First-principles data

crystal, symmetry, case, experiment, functional, result
antifluorite Li₂Te, -, under 6 GPa, -, DFT (PBE), lowest optical phonon at the zone centre (negative if imaginary) 325.7 cm⁻¹; mean electronic relative permittivity 5.302; long-wavelength refractive index (mean over directions) 2.303; birefringence (extraordinary less ordinary index) 0.000
CdHgCs₄Te₂, R3̄m, -, -, PET-OMAD-S (machine-learned potential), lowest optical phonon at the zone centre (negative if imaginary) 21.13 cm⁻¹
PdPtNi₂, P4/mmm, -, -, EAM (force field), lowest optical phonon at the zone centre (negative if imaginary) 90.82 cm⁻¹
Hg₂BaP₂, P3̄m1, -, -, PET-OMat-S (machine-learned potential), lowest optical phonon at the zone centre (negative if imaginary) 39.15 cm⁻¹
TiZrPb₂O₆, P4mm, -, "PbZr0.5Ti0.5O3 (alloy, P4mm): refractive index 2.54 (film, ellipsometry at 633 nm); PbZr0.5Ti0.5O3 (perovskite, P4mm): electronic permittivity 5.64 (film, spectroscopic ellipsometry)", DFT (PBE), lowest optical phonon at the zone centre (negative if imaginary) 33.27 cm⁻¹; mean electronic relative permittivity 6.237; long-wavelength refractive index (mean over directions) 2.497; birefringence (extraordinary less ordinary index) -0.089
Ti₂Zr, P6/mmm, "(0001)-plane biaxial strain: +1.5%, cell clamped out of plane", -, EAM (force field), lowest optical phonon at the zone centre (negative if imaginary) -58.83 cm⁻¹
CdSiN₂, R3m, "biaxial ε∥ = +1%, (0001) plane", -, DFT (PBEsol), lowest optical phonon at the zone centre (negative if imaginary) 116.7 cm⁻¹
Al₂NiMo, Fm3̄m, -, -, DFT (PBE), lowest optical phonon at the zone centre (negative if imaginary) 177.0 cm⁻¹
Cd₄STe₃, Pmm2, -, -, DFT (r2SCAN), lowest optical phonon at the zone centre (negative if imaginary) 32.92 cm⁻¹
Sr2HfZrO6, Pmm2, -, -, MACE-MPA-0 (machine-learned potential), lowest optical phonon at the zone centre (negative if imaginary) 44.65 cm⁻¹
CdZn3S3Se, Cm, +0.8% biaxial strain in the (001) plane, -, DFT (PBE), lowest optical phonon at the zone centre (negative if imaginary) 52.91 cm⁻¹; mean electronic relative permittivity 6.269; long-wavelength refractive index (mean over directions) 2.504
3C-SiC, F4̄3m, -3% axial strain in the [110] direction, -, Vashishta (force field), lowest optical phonon at the zone centre (negative if imaginary) 900.6 cm⁻¹
Al₅NiTi₂, P2, -, -, MACE-MPA-0 (machine-learned potential), lowest optical phonon at the zone centre (negative if imaginary) -46.18 cm⁻¹
Cd2SeTe, P3m1, -, -, DFT (PBE), lowest optical phonon at the zone centre (negative if imaginary) 30.26 cm⁻¹
wurtzite CdTe, P63mc, -0.5% biaxial strain in the (0001) plane, -, DFT (PBEsol), lowest optical phonon at the zone centre (negative if imaginary) 26.84 cm⁻¹
SnZnSe2, P3m1, -, -, PET-OMat-S (machine-learned potential), lowest optical phonon at the zone centre (negative if imaginary) 21.92 cm⁻¹